Simulation summary

| compound | space group | functional | shear modulus [GPa] | tensile modulus [GPa] | lab value |
|---|---|---|---|---|---|
| defect chalcopyrite HgGa2Te4 | I-4 | r2SCAN meta-GGA | 18 | 45 | - |
| Al₆Fe₅ | No. 139 | r2SCAN meta-GGA | 100 | 236 | - |
| Bi₅O₁₂Ru₂ | No. 12 | r2SCAN meta-GGA | 44 | 118 | - |
| MgO | Fm-3m | r2SCAN+U | 135 | 319 | shear modulus 129.4 GPa (periclase), Young's modulus 300 GPa (298 K) |
| indium nitride (InN) | - | r2SCAN meta-GGA | 57 | 150 | - |
| CdSiS3 | Pc | r2SCAN meta-GGA | 13 | 32 | - |
| Mg2Ge | P63/mmc | r2SCAN meta-GGA | 15 | 41 | Mg2Ge (Fm-3m): shear modulus 46.9 GPa (single crystal, isotropic average of measured single-crystal elastic constants) |
| Mn₅O₁₂V₄ | No. 15 | r2SCAN+U | 56 | 151 | - |
| In₃S₆Sc | No. 141 | r2SCAN+rVV10 | 23 | 61 | - |
| Ge2Te3 | P-31m | r2SCAN meta-GGA | 6 | 14 | - |
| Fe₆Ga | No. 166 | r2SCAN meta-GGA | 71 | 188 | - |
| beta-tellurium monoiodide | - | r2SCAN+rVV10 | 9 | 22 | - |